crystal & space group & case & measured & method & result \\
\hline
CdSnO3 & Pnma & (001) surface, 11.0 Å film & bulk CdSnO3 (Pnma): optical gap = 3.0 eV (at an unstated temperature) & GGA-PBEsol & calculated Eg^dir 0.846 eV \\
ordered Rb₀.₅K₀.₅C & Pnma & - & - & r²SCAN & calculated Eg^dir 4.160 eV \\
ordered PbS₀.₅Se₀.₅(1 0 0) surface & Pmn2₁ & 8.6 Å film & bulk PbS0.5Se0.5 (alloy, Fm-3m): band gap = 0.33 eV (300 K) & WC & calculated Eg^dir 1.189 eV \\
Ba₂CdAsBi(1 0 0) surface & Cmc2₁ & 9.4 Å film & - & HSE06 & calculated Eg^dir 0.745 eV \\
ordered Ga₀.₄Al₀.₆N & C2/m & - & Ga0.4Al0.6N (alloy, P63mc): band gap = 5.0 eV (film, 10 K, band-edge photoluminescence peak) & HSEsol & calculated Eg^dir 4.165 eV \\
ordered Si₀.₅Ge₀.₅(1 0 0) surface & Pmma & 7.8 Å film, hydrogen-capped & - & HSE06 & calculated Eg^dir 1.687 eV \\
ordered Cd₀.₅Zn₀.₅S(1 1 0) surface & Pmc2₁ & 6.8 Å film & - & GGA-PBEsol & calculated Eg^dir 1.893 eV \\
In₂Ga₃PSb₄(112̄0) surface & R3m & 8.7 Å film & - & HSE12s+SOC & calculated Eg^dir 1.341 eV \\
FrK₂As(1 1 0) surface & Fm3̄m & 5.9 Å film & - & HSE06 & calculated Eg^dir 0.288 eV \\
Ba₃IrC₃N₃ & P6₃/m & - & - & r²SCAN & calculated Eg^dir 1.296 eV \\
CaTiF₆(0 0 1) surface & Fm3̄m & 12.3 Å film & - & HSE12s & calculated Eg^dir 7.325 eV \\
B₅As₃Sb₂(1 0 0) surface & C2 & 7.8 Å film & - & HSE06 & calculated Eg^dir 0.766 eV \\
Ge₂Si & C2 & - & - & r²SCAN & calculated Eg^dir 1.067 eV \\
half-Heusler HfRhAs & - & - & - & GGA-PBEsol & calculated Eg^dir 0.418 eV \\
BeZn₂Te₃ & - & thin (100)-oriented layer, about 8 Å thick ({110} on the underlying cubic axes), with Se for the outermost Te & - & HSE06 & calculated Eg^dir 2.673 eV \\
Ca₃N₂ & P3̄m1 & - & Ca3N2 (α, anti-bixbyite, Ia-3): band gap = 1.55 eV & HSE06 & calculated Eg^dir 2.896 eV \\
InGaSTe & R3m & free-standing 2D crystal, 3 layers & - & HISS & calculated Eg^dir 1.434 eV; reciprocal of the direction-averaged inverse hole effective mass 4.318 m0 \\
RbCdGeAs₂(0 1 0) surface & P1̄ & 15.6 Å film & - & r²SCAN & calculated Eg^dir 1.221 eV \\
antifluorite Rb₂O & - & - & - & HSE06 & calculated Eg^dir 3.296 eV \\
CdGa₂HfO₆(112̄0) surface & P3̄m1 & 6.8 Å film & - & HSE06 & calculated Eg^dir 3.332 eV \\
ordered ZnSe₀.₅Te₀.₅(0 1 0) surface & Cm & 4.1 Å film & bulk ZnSe0.5Te0.5 (alloy, F-43m): band gap = 2.3 eV & HSE06 & calculated Eg^dir 3.316 eV \\
Sn₃PtS₈ & R3̄m & free-standing 2D crystal, 2 layers & - & HSE06+D3 & calculated Eg^dir 2.418 eV \\
BeZnTe₂ & - & thin (010)-oriented layer, about 8 Å thick ({11-20} on the underlying hexagonal axes), with S for the outermost Te & - & HSE06 & calculated Eg^dir 3.472 eV \\
Ca2AuN & Cmcm & (110) surface, 6.8 Å film & - & r²SCAN & calculated Eg^dir 0.511 eV \\